We ran rev-vdW-DF2 on MgAlSi (P4/nmm) (remark: without LO-TO splitting) and found that its top optical phonon is 349 cm⁻¹. We ran PET-OMat-S (machine-learned potential) on Mn2NiAuSb2 (R3m) and found that its energy of formation is -0.09 eV per atom. Measurements on unstrained WMoSe4 (alloy, P63/mmc) find a smallest direct gap of 1.56 eV (optical absorption at room temperature). We ran GFN1-xTB (tight binding) on WMoSe4 (P-6m2) (biaxial ε∥ = -3.6%, (0001) plane) (remark: doubtful: it relaxed to a cell whose proportions differ from the given one's by over 8%) and found that its calculated smallest direct gap is 1.598 eV. We ran GFN1-xTB (tight binding) on Si3CGe2 (P3m1) (biaxial ε∥ = -4.5%, (0001) plane) and found that its density of states within about 0.2 eV of the Fermi level is 0.182 states/eV per atom, its energy relative to the unstrained cell is 42.26 meV/atom and its mean in-plane stress, positive in tension is -8.239 GPa. When Fe3CoPt3Ni5 (Pmmm) is calculated with DFT (PBEsol), the net moment is 1.25 μB per atom. We ran rev-vdW-DF2 on Sc2Ge2Te5 (P-3m1) and found that its calculated smallest direct gap is 0.780 eV. We ran PET-MAD-S 1.6 (machine-learned potential) on CdHgTe2 (P-6m2) (started as Amm2) and found that its energy of formation is -0.25 eV per atom. We ran WC on Ga3AlP2As2 (Cm) (remark: doubtful: it includes the strain energy of another functional's geometry) and found that its energy of formation is -0.39 eV per atom. We ran DFT (PBE) on Co4GaGe3 (Pmc21) (under an applied pressure of 6 GPa) and found that its density of states within about 0.4 eV of the Fermi level is 0.789 states/eV per atom. Experiment gives AgTaO3 (R3c) a volume of 12.10 Å³/atom (diffraction). We ran DFT (PBEsol) on AgTaO3 (R-3c) and found that its volume is 12.0 Å³ per atom. When Co2NiPt (I4/mmm) is calculated with SevenNet-0 (machine-learned potential), the shear modulus (Hill average) is 53.11 GPa, the Young's modulus (Hill average) is 146.4 GPa, the elastic constant C11 is 233.6 GPa, the elastic constant C12 is 186.9 GPa, the elastic constant C13 is 176.0 GPa and the elastic constant C33 is 263.2 GPa. We ran SevenNet-l3i5 (machine-learned potential) on MgPb4Se3Te2 (Cm) and found that its volume is 30.6 Å³ per atom. When ZnSiO3 ilmenite (under an applied pressure of 4.5 GPa) is calculated with PBE+D3(BJ), the calculated smallest direct gap is 4.346 eV. When Ti4CN3 (Cmmm) (biaxial ε∥ = -1%, (100) plane) is calculated with SevenNet-l3i5 (machine-learned potential), the volume is 9.6 Å³ per atom. When Cd4HgS2Te3 (Cm) (+2% biaxial strain in the (100) plane) is calculated with DFT (PBE), the energy relative to the unstrained cell is 4.401 meV/atom and the mean in-plane stress, positive in tension is 1.183 GPa. We ran AM05 on KCuCl2 (P4/mmm) and found that its volume is 23.5 Å³ per atom. Measurements on MnTe (F-43m) find a Young's modulus of 34 GPa (film, nanoindentation on the). When MnTe (Fm-3m) is calculated with r2SCAN meta-GGA, the density of states at the Fermi level is 0.203 states/eV per atom, the mean Fermi velocity is 3.972 10⁵ m/s, the spin polarisation near the Fermi level is 73.19 %, the shear modulus (Hill average) is 29.93 GPa, the Young's modulus (Hill average) is 75.61 GPa and the elastic constant C11 is 94.92 GPa. When SiC7 (P-43m) is calculated with DFT-LDA (remark: doubtful: it includes the strain energy of another functional's geometry), the energy of formation is 0.42 eV per atom. We ran r2SCAN meta-GGA on Zn5Se2Te3 (I-4m2) (uniaxial strain ε = -1.5% along [001]) and found that its calculated band gap is 1.45 eV. We ran HSE06@PBE on SrMg2As2 (P-3m1) and found that its calculated band gap is 2.00 eV. When rutile TiO2 (under an applied pressure of 12 GPa) is calculated with DFT (PBE), the change in volume is -5.051 %. When SrPbTa2O6 (Fm-3m) is calculated with r2SCAN meta-GGA, the volume is 13.2 Å³ per atom. We ran DFT (PBEsol) on Mo4SSe5Te2 (P3m1) (P3m1 order with 15% unlike pairs) (remark: doubtful: it includes the strain energy of another functional's geometry) and found that its energy relative to the P3m1 order with 12% unlike pairs is 3.440 meV/atom. When Ti2CN (P4/mmm) (biaxial ε∥ = +1%, (001) plane) is calculated with MACE-MPA-0 (machine-learned potential), the energy relative to the unstrained cell is 4.187 meV/atom and the mean in-plane stress, positive in tension is 6.653 GPa. When Li2TaNbO6 (C2) is calculated with MACE-MPA-0 (machine-learned potential), the volume is 12.6 Å³ per atom. When YGaSc2Al2N6 (C2) is calculated with DFT (PBE), the lattice constant a is 5.387 Å, the lattice constant b is 9.559 Å, the lattice constant c is 5.380 Å, the density is 4.889 g/cm³, the mean distance to the nearest neighbour is 2.098 Å and the β of the conventional cell is 108.6 °. We ran DFT (PBE) on HfTiGe2 (Amm2) (+4.5% shear deformation between [001] and [100]) and found that its density of states within about 0.2 eV of the Fermi level is 0.503 states/eV per atom and its mean Fermi velocity is 3.743 10⁵ m/s. We ran DFT (PBE) on CsCl-type CaPd and found that its Poisson's ratio (Hill average) is 0.333, its longitudinal speed of sound in a polycrystal is 3.888 km/s, its transverse speed of sound in a polycrystal is 1.946 km/s and its elastic Debye temperature is 231.3 K. We ran Tersoff (force field) on 14H-SiC (P3m1) (+1.6% biaxial strain in the (0001) plane) and found that its energy relative to the unstrained cell is 9.470 meV/atom and its mean in-plane stress, positive in tension is 9.107 GPa. We ran GLLB-SC on MgHgS2 (R3m) and found that its mean electron mass is 0.16 electron masses. We ran vdW-DF-cx on CuInSe2 (P3m1) and found that its lowest optical phonon at the zone centre (negative if imaginary) is 33.96 cm⁻¹. When Ti2ZrVSi4 (Pmmm) (in the Ti2TaVSi4 lattice) is calculated with r2SCAN meta-GGA, the mean distance to the nearest neighbour is 2.524 Å and the mean distance from the Zr site to its 12 nearest neighbours is 2.798 Å.